First-principles data

DyMn2Co3 (space group P63mc) / r2SCAN (remark: 4f moments left out; the magnetic order is undecided) / largest atomic moment 3.98 μB / magnetisation 0.55 T / size of the spin polarisation at Fermi level 2 % / lead of parallel spins over the best other order -1 meV per magnetic atom
ZrMoO₅ (zirconium molybdenum oxide) (space group P-1) / r²SCAN+rVV10 / density 4.65 g/cm³ / energy above competing phases 78 meV/atom / cohesive energy 6.50 eV/atom
Tl₂BeSnTe₄ (thallium beryllium tin telluride) (space group I-42m) / G0W0 with spin-orbit coupling / calculated band gap 1.06 eV
CuGa₃O₃ (copper gallium oxide) (space group P6₃/m), without spin polarization / r2SCAN / formation energy -1.02 eV per atom
La₂FeTe₄ (lanthanum iron telluride) (space group C2) / r²SCAN+rVV10 / magnetic moment 0.00 μB per atom
BiCuTiO₄ (bismuth copper titanium oxide) (space group Pca2₁) / r²SCAN+rVV10 / formation energy -1.99 eV per atom
VCr₂Mn₂CuS₈ (space group Imm2) / r2SCAN / volume 17.9 Å³ per atom
ZnRh₂SnO₆ (zinc rhodium tin oxide) (space group R3) / r²SCAN+rVV10 / calculated least direct gap 1.73 eV
TiAsH (space group P-6m2) / r2SCAN / density 5.88 g/cm³ / cohesive energy 4.07 eV/atom / states at Fermi level 0.034 per eV per atom
AlGaScFeN₄ (space group P2₁) / r2SCAN / largest atomic moment 3.50 μB / magnetisation 0.00 T / lead of parallel spins over the best other order -215 meV per magnetic atom
TlBiSe2 (space group Fd-3m) / r²SCAN+rVV10 / magnetic moment 0.00 μB per atom
Cu₃Mg₂GaO₈ (copper magnesium gallium oxide) (space group P4₃32) / r2SCAN / magnetic moment 0.00 μB per atom
Fe₂YGeSi (space group I4mm) / r2SCAN / shear modulus 67 GPa / Young's modulus 169 GPa
Mg₆As (magnesium arsenide) (space group Pmm2) / r2SCAN / formation energy -0.23 eV per atom
FeTaO₄ (iron tantalum oxide) (space group P-1) / r²SCAN+U+rVV10 / density 7.96 g/cm³
Ta₂B (tantalum boride) (space group I4/mcm) / r2SCAN / density 15.20 g/cm³ / energy above competing phases 33 meV/atom / cohesive energy 7.95 eV/atom / states at Fermi level 0.44 per eV per atom; vs experimental value: density 15.24 g/cm³ (X-ray density)
Y-Mo-Mn compound YMo₂Mn (space group P2₁/m) / r2SCAN / volume 19.9 Å³ per atom
Hf-Nb compound Hf₅Nb₃ (space group Immm) / r2SCAN / volume 20.7 Å³ per atom
Ga₂BaGeTe₅ (space group P-1) / r2SCAN / calculated least direct gap 0.81 eV
KMnP (potassium manganese phosphide) (space group P6₃/mmc) / r2SCAN / largest atomic moment 4.02 μB / magnetisation 0.00 T / lead of parallel spins over the best other order -113 meV per magnetic atom; vs experimental value: KMnP (P4/nmm): ordered moment 3.96 μB (powder, for Mn, 12 K, neutron diffraction)
MnScThO₅ (manganese scandium thorium oxide) (space group C2/m) / r²SCAN+U / calculated band gap 1.69 eV
LaMnAsTe (space group Pmmn) / HSE06 / calculated band gap 0.69 eV
NbVS₃ (niobium vanadium sulfide) (space group P6₃22) / r²SCAN+rVV10 / density 4.70 g/cm³ / energy above competing phases 21 meV/atom / cohesive energy 5.54 eV/atom / states at Fermi level 0.03 per eV per atom
La-Cr-Ga compound LaCrGa₃ (space group Pm-3m) / SCAN / calculated band gap 0.00 eV